- Ga2ZnS4 [P-42m, no. 111]: LDA volume per atom 19.6 Å^3/atom
- Cu4Au [I4/m, no. 87]: AM05 volume per atom 12.5 Å^3/atom
- GaInRbCsO4 [I-4, no. 82]: r2SCAN hole effective mass m_h* harmonically averaged over directions 2.271 m₀, maximum zone-centre vibrational frequency of the computational cell 740.5 cm^-1, ΔE_mix vs. I-4 CsRbGa2O4 and I-4 CsRbIn2O4 6.041 meV atom⁻¹
- Al2RhRu2Ti [Cmmm, no. 65], uniaxial strain ε = -1.2% along [010]: HSE06 calculated bandgap energy 0.00 eV
- AuPtCa2P2 [P-6m2, no. 187]: optPBE-vdW volume per atom 20.9 Å^3/atom
- AlS [Fmm2, no. 42]: RPA@r2SCAN enthalpy of formation -1.18 eV per atom
- MgSiP2 [Cm, no. 8]: TPSS calculated direct band gap 0.434 eV [experimental value: MgSiP2 (I-42d): band gap = 2.2 eV]
- Rh3P2 [P-4m2, no. 115]: r2SCAN enthalpy of formation -0.76 eV per atom
- TiP2O6F2 [P-3m1, no. 164], biaxially strained by -0.75% in the (0001) plane: TASK calculated bandgap energy 3.45 eV
- AgPdC2 [P63/mmc, no. 194]: LDA (VWN) near-Fermi-level density of states (DOS, window half-width ≈ 0.2 eV) 0.516 states/eV per atom
- Ti2Hf2N3 [I4/mmm, no. 139]: r2SCAN bulk resistivity at room temperature 42.5 μΩ cm
- BiPb2Sr [P4/mmm, no. 123], biaxially strained by -1.6% in the (110) plane: PBEsol volume per atom 30.0 Å^3/atom
- SeO2 [P42/mbc, no. 135], biaxially strained by -1% in the (001) plane: rVV10 energy relative to the unstrained structure 0.598 meV atom⁻¹, mean in-plane stress σ_∥ (positive = tensile) -0.653 GPa
- orthorhombic BeSiN2 [Pna21, no. 33], at 10 GPa: PBEsol static dielectric constant κ 8.4
- NbLuO4 [P2/c, no. 13]: r2SCAN density ρ 7.797 g/cm^3, nearest-neighbor distance averaged over all atoms 1.960 Å, unit cell dimension a 5.050 Å, length of lattice vector b 5.358 Å, c-axis length 5.246 Å, cell angle beta (conventional cell) 95.30 deg
- β-PbO2 [P42/mnm], -1.5% uniaxial strain along [100]: PBEsol volume per atom 14.1 Å^3/atom [experimental value: unstrained PbO2 (P42/mnm): volume = 13.88 Å³/atom (diffraction)]
- KGaGeSe2S2 [C2]: PET-OMAD-S+D3(BJ) (machine-learned potential) enthalpy of formation -0.71 eV per atom
- In3Al3Fe4Mn2 [I4/mmm, no. 139]: PBEsol near-Fermi-level density of states (DOS, window half-width ≈ 0.4 eV) 1.033 states/eV per atom, spin polarisation in the vicinity of the Fermi level -59.20 %, Hill shear modulus 31.33 GPa, E_Hill 85.02 GPa, maximum zone-centre vibrational frequency of the computational cell 304.7 cm^-1, maximum spin magnetic moment on a single atom 2.574 Bohr magnetons
- Si2CN4 [Aea2], -1.2% uniaxial strain along [100]: r2SCAN (remark: without LO-TO splitting) highest-frequency Γ mode without LO–TO splitting 2335 cm^-1
- Mg4InGaSb2N8 [Pm]: r2SCAN+D3(BJ) (remark: doubtful: it includes the strain energy of another functional's geometry) enthalpy of formation -0.54 eV per atom
- NiScF6 [R-3, no. 148]: HSE06 calculated bandgap energy 3.50 eV
- NbPtGe [P63mc]: PET-OMAD-S (machine-learned potential) bulk modulus B 189 GPa
- SnZn2Se4 [P-42m, no. 111]: r2SCAN enthalpy of formation -0.64 eV per atom
- PdMoZr2 [P4/mmm, no. 123], with the lattice vectors of Ta2MoPd: HSE06 (remark: without LO-TO splitting) highest-frequency Γ mode without LO–TO splitting 274 cm^-1